Calculated properties

PET-OMat-S (machine-learned potential) predicts that Ta2NbMoCo8 [P3m1, trigonal] ((0001) in-plane biaxial strain of +0.8%) has a volume of 12.6 Å³/atom.
SevenNet-l3i5+D3(BJ) (machine-learned potential) predicts that AlInGa2O6 [P-3m1] has an elastic stiffness coefficient c44 of 95.85 GPa, a ν_VRH of 0.340, a longitudinal wave velocity of the polycrystalline aggregate of 6.997 km s⁻¹, a polycrystalline transverse sound velocity of 3.442 km s⁻¹ and a θD^el of 520.4 K.
GGA-PBEsol predicts that CrTi2HfN4 [P2/m, monoclinic] has a computed electronic band gap of 0.00 eV.
In the lab, ZnTa2O6 (Pbcn) shows a volume of 11.32 Å³/atom (diffraction). GGA-PBE predicts that ZnTa2O6 [P42/mnm] has a volume of 11.8 Å³/atom.
PET-OMat-S (machine-learned potential) gives Cd2Co3O5 [I-4m2, tetragonal] an elastic stiffness coefficient c44 of 36.52 GPa, a ν_VRH of 0.388, a longitudinal wave velocity of the polycrystalline aggregate of 5.099 km s⁻¹, a polycrystalline transverse sound velocity of 2.182 km s⁻¹ and a θD^el of 304.6 K.
GGA-PBE predicts that a sheet of GeBi2Te4 (+2% biaxial strain in its plane) (remark: doubtful: the gap is so narrow that the bands may be crossed or inverted) has a computed minimum direct band gap of 0.451 eV.
DFT-LDA predicts that ordered Zr0.25Hf0.75Si [Pmm2, orthorhombic] has an enthalpy of formation of -0.57 eV atom⁻¹.
GGA-PBE predicts that SrSnZr2O6 [Pmm2, orthorhombic] has an enthalpy of formation of -2.88 eV atom⁻¹.
In the lab, BN (F-43m) shows a volume of 5.91 Å³/atom (diffraction). PET-OMat-S (machine-learned potential) gives w-BN [P63mc, hexagonal] a volume of 6.0 Å³/atom.
HSE06@PBE predicts that ordered AlAs0.5Sb0.5 [P3m1, trigonal] ((0001) in-plane biaxial strain of -1%) has a computed minimum direct band gap of 1.131 eV.
r²SCAN predicts that CdFeBO4 [Pnma, orthorhombic] has a largest atomic spin magnetic moment of 4.100 Bohr magnetons.
SevenNet-l3i5 (machine-learned potential) gives SrFeCO2 [P4/mmm, tetragonal] ((100) in-plane biaxial strain of +2.4%) a volume of 12.3 Å³/atom.
GGA-PBE predicts that ordered Ta0.25Nb0.75P [Pm, monoclinic] has a density of electronic states g(E) within roughly 0.2 eV on either side of the Fermi level of 0.693 states/eV per atom.
PET-OMAD-S (machine-learned potential) predicts that a sheet of AgP2BiS6 (on the lattice of AgP2BiSe6) (remark: without LO-TO splitting) has a maximum zone-center phonon frequency (no LO-TO splitting) of 548 cm⁻¹.
r²SCAN predicts that ScMnSi [P-62m, hexagonal] (spin-polarized, FM) has a net magnetization of 0.90 μB per atom.
rev-vdW-DF2 gives GaCCl [P-3m1, trigonal] (remark: doubtful) a density of electronic states g(E) within roughly 0.2 eV on either side of the Fermi level of 0.122 states/eV per atom.